Simulation summary

| Compound | Symmetry | System | Method | Remark | Result | lab value |
|---|---|---|---|---|---|---|
| Sr2Pt4CuAl3 | P-4m2 | - | DFT (LDA) | - | density of electronic states g(E) within roughly 0.4 eV on either side of the Fermi level 0.446 states/eV per atom | - |
| Pt7Pd2 | P-31m | (0001) surface, 13.5 Å film | r2SCAN+rVV10 | - | computed E_gap 0.00 eV | - |
| ScZnIn | P-62m | (10-10) surface, 13.1 Å film | DFT (r2SCAN) | - | work function 3.99 eV | - |
| InGaO3 II | - | - | hybrid DFT (HSE06) | - | computed widest DOS gap near the Fermi level E_F 3.243 eV; computed ε(lowest unoccupied) − ε(highest occupied) 3.243 eV | InGaO3 (β-Ga2O3 type, C2/m): band gap = 3.3 eV (approximate) |
| CoMn2TiO6 | R3, rhombohedral | Sn_{Mn} (site 1 of 2), 1 in 8 | hybrid DFT (HSE06) | - | computed widest DOS gap near the Fermi level E_F 2.050 eV; computed ε(lowest unoccupied) − ε(highest occupied) 2.050 eV; net spin magnetisation per cell 23 μB; largest on-site spin moment 4.520 μB | - |
| MgLa14Bi | P4/mmm, tetragonal | neutral Vac_{La} (site 5 of 5), 32-atom cell, from the pure elements | rSCAN | doubtful: it includes the strain energy of another functional's geometry | formation enthalpy 1.08 eV | - |
| Lu4Sc2Zn5Si | Cm, monoclinic | - | DFT-PBEsol | - | formation energy -0.41 eV atom⁻¹ | - |
| Na2CdBrCl3 | Amm2, orthorhombic | - | DFT-PBEsol | - | mean atomic volume 25.5 Å3/atom | - |
| TaRuCo2 (100) | I4/mmm, tetragonal | 9.2 Å film | MACE-MPA-0 (machine-learned potential) | - | surface energy σ 2.57 J m-2 | - |
| Rb2HgC4N4 | I41/amd | neutral O interstitial, 44-atom cell | PBEsol+D3(BJ) | - | net spin magnetisation per cell 2 μB; largest on-site spin moment 1.780 μB | - |
| MoPt2Ag | P4/mmm, tetragonal | neutral Vac_{Ag}, 32-atom cell, from the pure elements | DFT-PBEsol | - | formation enthalpy 1.28 eV | - |
| ZrAg4 | I4/m | (110) surface, 4.6 Å film | DFT (r2SCAN) | - | mean NN distance 2.890 Å; film thickness (nucleus to nucleus) 3.618 Å; minimum distance between any two atoms 2.889 Å | - |
| Zr3Ta5C8 | C2/m, monoclinic | neutral Ta_{Zr} (site 2 of 2), 48-atom cell | DFT (r2SCAN) | - | density of electronic states g(E) within roughly 0.4 eV on either side of the Fermi level 0.268 states/eV per atom | - |
| RbLaS2 | R-3m | - | DFT-PBEsol | - | mean atomic volume 29.7 Å3/atom | volume = 30.54 Å³/atom (293 K, diffraction) |
| TiMoAl2 (010) | Imm2, orthorhombic | 8.4 Å film | DFT (r2SCAN) | - | computed E_gap 0.00 eV | - |
| CaPtCuGa2 (100) | P4/nmm, tetragonal | 6.4 Å film | r2SCAN+SOC | - | computed E_gap 0.00 eV | - |